When WMoSe<sub>2</sub>Te<sub>2</sub> [P-6m2, #187] is calculated with PET-OMat-S+D3(BJ) (machine-learned potential), the bulk modulus B<sub>0</sub> is 55 GPa.
When Li<sub>2</sub>VNbO<sub>6</sub> (lithium vanadium niobium oxide) [R3, #146] is calculated with PET-MAD-S 1.6 (machine-learned potential), the bulk modulus B<sub>0</sub> is 103 GPa.
We ran MACE-MPA-0 (machine-learned potential) on intermetallic Ta<sub>2</sub>TiAl<sub>9</sub> [Fmmm, #69] and found that its bulk modulus B<sub>0</sub> is 152 GPa.
When In<sub>2</sub>NP [P-4m2, #115] is calculated with MACE-MPA-0 (machine-learned potential), the bulk modulus B<sub>0</sub> is 77 GPa.
When Cs<sub>2</sub>AuCuO<sub>2</sub> (cesium gold copper oxide) [C2/m, #12] is calculated with PBE+U+D4, the bulk modulus B<sub>0</sub> is 19 GPa.
We ran SevenNet-l3i5 (machine-learned potential) on ZrPtSi (zirconium platinum silicide) [Pnma, #62] and found that its bulk modulus B<sub>0</sub> is 179 GPa.
We ran PET-OMat-S (machine-learned potential) on Au2CuIn [Pmmm] and found that its bulk modulus B<sub>0</sub> is 104 GPa.
When intermetallic Mg<sub>7</sub>Zr [Fm-3m, #225] is calculated with MACE-MPA-0 (machine-learned potential), the bulk modulus B<sub>0</sub> is 42 GPa.
When CoCuAl3 [P3m1] is calculated with EAM (force field), the bulk modulus B<sub>0</sub> is 90 GPa.
When PtNiSi (platinum nickel silicide) [F-43m, #216] is calculated with DFT-PBE, the bulk modulus B<sub>0</sub> is 188 GPa.
We ran PET-OMat-S (machine-learned potential) on intermetallic Nb<sub>6</sub>NiZn [Pm-3, #200] and found that its bulk modulus B<sub>0</sub> is 160 GPa.
We ran SevenNet-0 (machine-learned potential) on intermetallic VMnFe<sub>4</sub> [P6<sub>3</sub>mc, #186] and found that its bulk modulus B<sub>0</sub> is 156 GPa.
When 2H-Si<sub>0.5</sub>Ge<sub>0.5</sub> is calculated with DFT (r2SCAN), the bulk modulus B<sub>0</sub> is 86 GPa.
We ran SevenNet-l3i5 (machine-learned potential) on In<sub>5</sub>GaN<sub>6</sub> (indium gallium nitride) [R3, #146] and found that its bulk modulus B<sub>0</sub> is 132 GPa.
When VTaC<sub>2</sub> (vanadium tantalum carbide) [P4/mmm, #123] is calculated with optB88-vdW, the bulk modulus B<sub>0</sub> is 308 GPa.
We ran MACE-MPA-0 (machine-learned potential) on MgCdZn<sub>2</sub>O<sub>4</sub> (magnesium cadmium zinc oxide) [P3m1, #156] and found that its bulk modulus B<sub>0</sub> is 110 GPa.
When CdHgZnTe<sub>3</sub> (cadmium mercury zinc telluride) [P3m1, #156] is calculated with DFT-PBE, the bulk modulus B<sub>0</sub> is 37 GPa.
When intermetallic Pt<sub>2</sub>AgZn [Pmmm, #47] is calculated with optB88-vdW, the bulk modulus B<sub>0</sub> is 159 GPa.
We ran MACE-MPA-0+D3(BJ) (machine-learned potential) on Cd<sub>3</sub>BeS<sub>2</sub>Se<sub>2</sub> [Cmm2, #35] and found that its bulk modulus B<sub>0</sub> is 59 GPa.
When intermetallic RuCo [Cmmm, #65] is calculated with SevenNet-l3i5 (machine-learned potential) (remark: doubtful: it relaxed to a cell whose proportions differ from the given one's by over 8%), the bulk modulus B<sub>0</sub> is 249 GPa.
We ran PET-OMat-S (machine-learned potential) on ordered In<sub>0.75</sub>Ga<sub>0.25</sub>Sb [R3m, #160] and found that its bulk modulus B<sub>0</sub> is 38 GPa.
We ran optB88-vdW on CaSnO<sub>3</sub> (calcium tin oxide) [Pm-3m, #221] (keeping the SrSnO<sub>3</sub> lattice) and found that its bulk modulus B<sub>0</sub> is 118 GPa. When unstrained CaSnO3 (Pnma) is measured, the bulk modulus is 166 GPa (powder, ultrasonic interferometry).
We ran DFT-PBEsol on SnC (tin carbide) [Fm-3m, #225] and found that its bulk modulus B<sub>0</sub> is 149 GPa.
We ran PET-OMat-S (machine-learned potential) on Sc<sub>2</sub>GaN<sub>3</sub> (scandium gallium nitride) [I4/mmm, #139] and found that its bulk modulus B<sub>0</sub> is 189 GPa.
When GaAl<sub>3</sub>As<sub>3</sub>Sb [Imm2, #44] is calculated with PET-OMat-S (machine-learned potential), the bulk modulus B<sub>0</sub> is 59 GPa.
When wurtzite MgS (initially wurtzite) is calculated with MACE-MPA-0 (machine-learned potential), the bulk modulus B<sub>0</sub> is 55 GPa. Experimentally, MgS (Fm-3m) has a bulk modulus of 78.9 GPa.
We ran PET-OMAD-S (machine-learned potential) on BaNaSi<sub>4</sub> (barium sodium silicide) [P2/m, #10] and found that its bulk modulus B<sub>0</sub> is 49 GPa.
When Mn6InSn [P-6m2] is calculated with PET-OMat-S (machine-learned potential) (remark: not the ground state), the bulk modulus B<sub>0</sub> is 108 GPa.
We ran PET-OMat-S (machine-learned potential) on ordered Ti<sub>0.75</sub>Hf<sub>1.25</sub>C [P3m1, #156] and found that its bulk modulus B<sub>0</sub> is 136 GPa.
We ran MACE-MPA-0 (machine-learned potential) on intermetallic YCoCu [Imma, #74] and found that its bulk modulus B<sub>0</sub> is 101 GPa.
When CsCl-type PtAl is calculated with DFT-PBE, the bulk modulus B<sub>0</sub> is 186 GPa.
When HfZrCN [P4/mmm, #123] is calculated with DFT-PBE, the bulk modulus B<sub>0</sub> is 247 GPa.